LDA gives cubic AuPdSn [F$\bar{4}$3m, #216] (on the lattice of AuInSn) a calculated energy gap of 0.00 eV.
r2SCAN gives Hf3ZrGe4Sb4 [I4mm] (at 2 GPa) a volume strain ε$_{V}$ of -1.804 %.
SevenNet-0 (machine-learned potential) gives cubic HfPdAgAl [F$\bar{4}$3m, #216] (at 5 GPa) a lowest q = 0 optical phonon frequency ν$_{opt}$ (minus sign if imaginary) of 98.87 1/cm.
AM05 gives rhombohedral NiCu$_{2}$In$_{4}$ [R$\bar{3}$m, #166] (+3% biaxial strain in the (0001) plane) (remark: doubtful) a strain-induced change in total energy of 9.378 meV/atom.
r2SCAN gives orthorhombic ZrGe$_{2}$ [Fddd, #70] a room-temperature resistivity of 16.7 μΩ cm. In experiments on ZrGe2 (Cmcm), the resistivity is 41.5 μΩ cm.
PET-MAD-S 1.6+D3(BJ) (machine-learned potential) predicts that orthorhombic GaAl$_{2}$N$_{3}$ [Imm2, #44] (+2% biaxial strain in the (001) plane) has an average κ$_{L}$ at room temperature of 100.9 W m-1 K-1 and a κ$_{l}$,avg (300 K, no isotope scattering) of 105.8 W m-1 K-1.
PBEsol gives Ga2NAs [R3m] (at 6 GPa) an ab-plane electron-phonon resistivity at room temperature of 38.36 μΩ cm, a c-axis electron-phonon resistivity at room temperature of 79.91 μΩ cm, a λ of 0.289 and an electronic mean free path at room temperature of 10.64 nm.
PBEsol predicts that PdPtNiSi3 [R3m] has a formation energy of -0.44 eV atom⁻¹.
PBEsol predicts that triclinic BeCdHg$_{3}$Te$_{5}$ [P1, #1] (remark: doubtful: the gap is so narrow that the bands may be inverted) has a hole eff. mass (directional harmonic avg.) of 0.071 m₀.
WC predicts that trigonal CsK$_{2}$F$_{3}$ [P$\bar{3}$m1, #164] (remark: doubtful) has a hole eff. mass (directional harmonic avg.) of 4.787 m₀.
HISS predicts that Ta3Nb5Pt2 [Amm2] has a V/N of 17.3 Å³/atom.
r2SCAN gives monoclinic In$_{2}$STe$_{2}$ [Cc, #9] a frequency of the highest optical mode at Γ in the computed cell of 334.1 1/cm.
optB88-vdW predicts that Nb2Sn [Cmmm] has a mean density of states in a window of roughly ±0.2 eV centred on E$_{F}$ of 0.647 states/eV per atom, a Voigt–Reuss–Hill shear modulus of 47.84 GPa, an E$_{Hill}$ of 129.2 GPa, a Voigt-Reuss-Hill Poisson ratio ν$_{VRH}$ of 0.350, a polycrystalline longitudinal elastic wave velocity v$_{l}$ of 4.903 km/s and a polycrystalline shear wave velocity of 2.355 km/s.
LDA predicts that orthorhombic Hf$_{3}$ZrCN$_{3}$ [Pmmm, #47] has a mean density of states in a window of roughly ±0.2 eV centred on E$_{F}$ of 0.287 states/eV per atom.
r2SCAN+D3(BJ) predicts that chalcopyrite CuBSe$_{2}$ (+1.5% biaxial strain in the (001) plane) has a lowest q = 0 optical phonon frequency ν$_{opt}$ (minus sign if imaginary) of 74.79 1/cm, an average high-frequency dielectric constant of 8.783 and a direction-averaged n(0) of 2.964.
PET-MAD-S 1.6 (machine-learned potential) predicts that rhombohedral CdHg$_{4}$S$_{3}$Te$_{2}$ [R3m, #160] has a V/N of 29.6 Å³/atom.
r2SCAN gives cubic MnAl$_{3}$ [Pm$\bar{3}$m, #221] (at 12 GPa) (remark: doubtful) a lowest q = 0 optical phonon frequency ν$_{opt}$ (minus sign if imaginary) of 253.9 1/cm.
HISS gives tetragonal InSb [P4/nmm, #129] (on the lattice of InBi) a calculated energy gap of 0.00 eV. Experiment gives unstrained InSb (F-43m) a band gap of 0.16 eV.
PET-MAD-S 1.6 (machine-learned potential) gives rhombohedral ordered CuS$_{0.5}$Te$_{0.5}$ [R3m, #160] a Voigt–Reuss–Hill shear modulus of 15.28 GPa, an E$_{Hill}$ of 42.87 GPa, a C11 of 88.90 GPa, a C12 of 62.56 GPa, a C13 of 62.18 GPa and a C33 of 116.7 GPa.
r2SCAN+D3(BJ) predicts that triclinic Ba$_{2}$Ga$_{2}$TaNbO$_{10}$ [P$\bar{1}$, #2] has an average high-frequency dielectric constant of 4.188 and a direction-averaged n(0) of 2.046.
HSE06 gives tetragonal ZnGaN$_{2}$ [P$\bar{4}$m2, #115] a calculated energy gap of 0.00 eV.
SevenNet-l3i5 (machine-learned potential) gives Ba2CuO2F2 [I4/mmm] (+5.4% shear strain between [110] and [001]) (remark: doubtful: the differences between the cells may be largely numerical noise or rounding; without LO-TO splitting) an ω$_{max}$(Γ) of 468 1/cm.
r2SCAN gives monoclinic KNaZr$_{2}$O$_{6}$ [Cm, #8] (remark: doubtful: the cell and its end members may not have kept one structure) a formation energy referenced to the C2/m phases of KZrO$_{3}$ and NaZrO$_{3}$ of 6.531 meV/atom.
HSE06 predicts that tetragonal Fe$_{2}$Co$_{4}$AlGaC$_{2}$ [I4/mmm, #139] has a mean density of states in a window of roughly ±0.4 eV centred on E$_{F}$ of 0.204 states/eV per atom, an electron spin polarization in an energy window around E$_{F}$ of 17.37 % and a largest atomic spin magnetic moment of 2.557 μ_B.